DFT results

Compound & Space group & lab value & Functional & Remark & net magnetic moment μ [Bohr magnetons per atom] \\
\hline
Sr2BN2I & P-6m2 & - & r2SCAN+rVV10 & - & 0.00 \\
ordered Cs$_{0.5}$Rb$_{0.5}$Br & R$\bar{3}$m, No. 166 & - & r2SCAN+rVV10 & - & 0.00 \\
La$_2$BiH$_3$ & C2/m, No. 12 & - & r2SCANh & - & 0.00 \\
Ti4WOsPd2 & P4/mmm & - & DFT (PBE) & - & 0.00 \\
CaCdO$_2$ & I4$_1$/amd, No. 141 & - & r2SCANh & - & 0.00 \\
CoAsO$_4$ & Cmcm, No. 63 & - & r2SCAN+U & - & 0.00 \\
AlHTe & Pca2$_1$, No. 29 & - & HSE06 hybrid DFT & - & 0.00 \\
Mn2GeO4 & Fd-3m & - & r2SCAN meta-GGA & - & 0.00 \\
CeCo9Si4 & I4/mcm, tetragonal & - & DFT (PBEsol) & the magnetic order is undecided & 0.18 \\
Rh2ZnAl & P4/mmm & - & r2SCAN meta-GGA & - & 0.00 \\
Cs$_2$FeVO$_5$ & Ima2, No. 46 & - & r2SCAN+U & - & 0.00 \\
bismuth manganite & Pnma, No. 62 & BiMnO3 (monoclinic distorted perovskite, C2/c): saturation moment per atom = 0.72 μB (ceramic, 5 K, magnetometry) & DFT (PBE) & - & 0.00 \\
yttrium arsenate & P4/nbm, No. 125 & - & r2SCAN meta-GGA & - & 0.00 \\
Cs2RhO2 & Immm & - & r2SCAN meta-GGA & the magnetic order is undecided & 0.20 \\
MgGa$_4$ & I4/m, No. 87 & - & DFT (PBE) & - & 0.00 \\
Ba$_2$AuSbO$_3$ & P3m1, No. 156 & - & r2SCAN+rVV10 & - & 0.00 \\